{"compound": "CaPd2AuAs", "space_group": "P4/nmm", "method": "r²SCAN", "bulk modulus [GPa]": 103}
{"compound": "Mn2CsSbS", "space_group": "Cmcm, no. 63", "method": "r²SCAN+rVV10", "net magnetic moment [μB per atom]": 0.00}
{"compound": "BaHS(OH)", "space_group": "Pnma", "method": "r²SCAN+rVV10", "net magnetic moment [μB per atom]": 0.00}
{"compound": "In3TlNa2", "space_group": "R-3m, no. 166", "method": "r²SCAN", "formation energy [eV per atom]": -0.13}
{"compound": "zinc metagermanate ilmenite", "method": "DD-r²SCANH with spin-orbit coupling", "excess of the least direct gap over the band gap by DD-r2SCANH [eV]": 0.19}
{"compound": "TiLa8P", "space_group": "C2, no. 5", "method": "r²SCAN", "formation energy [eV per atom]": -0.16}
{"compound": "KCsI2Cl2", "space_group": "I4mm, no. 107", "method": "r²SCAN+rVV10", "net magnetic moment [μB per atom]": 0.00}
{"compound": "W2Mg3Cl12", "space_group": "P-31m, no. 162", "method": "r²SCAN+rVV10", "net magnetic moment [μB per atom]": 0.00}
{"compound": "BaSn", "space_group": "Pm-3m", "method": "GGA-PBE", "volume [Å³ per atom]": 38.3, "experimental value": "BaSn (Cmcm): volume = 38.53 Å³/atom (diffraction)"}
{"compound": "KTl2AlF6", "space_group": "Fm-3m", "method": "r²SCAN", "density [g/cm³]": 6.03, "energy above competing phases [meV/atom]": -6, "cohesive energy [eV/atom]": 4.36}
{"compound": "NpUSe5", "space_group": "P42mc, no. 105", "method": "r²SCAN", "formation energy [eV per atom]": -1.41}
{"compound": "ferrous molybdate", "space_group": "I41md, no. 109", "method": "r²SCAN+U", "energy above competing phases [meV/atom]": 25}
{"compound": "Ir3CoPr4O14", "space_group": "R-3m, no. 166", "method": "r²SCAN+U", "volume [Å³ per atom]": 13.0}
{"compound": "PaThFe2N4", "space_group": "P4/mmm, no. 123", "method": "r²SCAN", "formation energy [eV per atom]": -1.17}
{"compound": "Na2KN", "space_group": "Fm-3m, no. 225", "method": "HSE", "calculated least direct gap [eV]": 1.25}
{"compound": "CdCs2F4", "space_group": "I4/mmm, no. 139", "method": "HSE", "calculated least direct gap [eV]": 7.12}
{"compound": "TaInSr2O6", "space_group": "R32, no. 155", "method": "r²SCAN", "net magnetic moment [μB per atom]": 0.00}
{"compound": "ReAgN2", "space_group": "P63/mmc, no. 194", "method": "r²SCAN", "net magnetic moment [μB per atom]": 0.00}
{"compound": "B3O4F", "space_group": "Pnma, no. 62", "method": "evGW0", "calculated band gap [eV]": 11.09}
{"compound": "CsKFe2O4", "space_group": "C2221", "method": "r²SCAN", "volume [Å³ per atom]": 17.5}
{"compound": "RbBrCl", "space_group": "I4/mmm, no. 139", "method": "r²SCAN+rVV10", "volume [Å³ per atom]": 35.3}
{"compound": "AlOs5W2B2", "space_group": "P4/mbm, no. 127", "method": "GGA-PBE", "volume [Å³ per atom]": 12.8}
{"compound": "Mn2BaGe2", "space_group": "I4/mmm, no. 139", "method": "r²SCAN+rVV10", "density [g/cm³]": 6.04, "energy above competing phases [meV/atom]": -70, "cohesive energy [eV/atom]": 3.96, "states at Fermi level [per eV per atom]": 0.19}
{"compound": "Mn7Cs2As4Te2", "space_group": "Pmm2, no. 25", "method": "r²SCAN+rVV10", "largest atomic moment [μB]": 4.13, "magnetisation [T]": 0.15, "lead of parallel spins over the best other order [meV per magnetic atom]": -350.6}
{"compound": "ordered K0.5Li0.5Si", "space_group": "C2/c, no. 15", "method": "r²SCAN", "volume [Å³ per atom]": 26.0}
{"compound": "LaFeO4", "space_group": "Cmc21", "method": "r²SCAN+U", "volume [Å³ per atom]": 11.9}
{"compound": "Tl2SiS3", "space_group": "P-1, no. 2", "method": "GGA-PBE", "volume [Å³ per atom]": 32.0}
{"compound": "MgBi", "space_group": "R-3m", "method": "r²SCAN+rVV10", "calculated band gap [eV]": 0.00}
{"compound": "sodium holmium tetrafluoride", "space_group": "P3, no. 143", "method": "HSE", "volume [Å³ per atom]": 12.0}
{"compound": "Mo2MgS4", "space_group": "P-1, no. 2", "method": "HSE", "calculated band gap [eV]": 1.26}
{"compound": "Li3EuSb2", "space_group": "P-3m1", "method": "r²SCAN+rVV10", "formation energy [eV per atom]": -0.90}
{"compound": "TlAs4O6F", "space_group": "P1, no. 1", "method": "rev-vdW-DF2", "volume [Å³ per atom]": 18.1}